## Dy2 O4 (P-3m1, No. 164)
r2SCAN results
volume per atom: 14 Å^3/atom

## Hf20 N27 Nb6 (Fm-3m, No. 225)
r2SCAN results
volume per atom: 12 Å^3/atom

## Rh1 Sb1 Zn1 (F-43m, No. 216)
r2SCAN results
volume per atom: 19 Å^3/atom

## UGe7V8O32 (Fmm2)
r²SCAN+U results
volume per atom: 10 Å^3/atom

## Ni2 Pd3 Se5 Te5 (Pca21, No. 29)
r²SCAN+rVV10 results
volume per atom: 21 Å^3/atom

## Ag13 Rb4 (R-3m, No. 166)
r²SCAN+rVV10 results
volume per atom: 25 Å^3/atom

## Co1 Tc3 (R-3m, No. 166)
r2SCAN results
volume per atom: 13 Å^3/atom

## Nb2Se (P4/nmm)
r²SCAN+rVV10 results
volume per atom: 19 Å^3/atom
experiment: Nb2Se (C2/m): volume = 18.51 Å³/atom (diffraction)

## B6 Ba1 C15 N3 (R32, No. 155)
r2SCAN results
volume per atom: 14 Å^3/atom

## Ba16 O40 Os1 Ti1 W6 (Cm, No. 8)
r2SCAN results
volume per atom: 15 Å^3/atom

## Ga3 La2 Ru2 (P-1, No. 2)
r2SCAN results
volume per atom: 20 Å^3/atom

## B6 Ba17 Hg1 O18 Sb6 (P31m, No. 157)
HSEsol results
volume per atom: 24 Å^3/atom

## K8H2(OH) (P4/nmm)
r²SCAN+rVV10 results
volume per atom: 44 Å^3/atom

## C1 Ru3 Zr1 (Pm-3m, No. 221)
r2SCAN results
volume per atom: 14 Å^3/atom

## Cu8 In7 Ni1 Te16 (P-4, No. 81)
r2SCAN results
volume per atom: 30 Å^3/atom

## Fe3As (Cmcm)
r2SCAN results
volume per atom: 13 Å^3/atom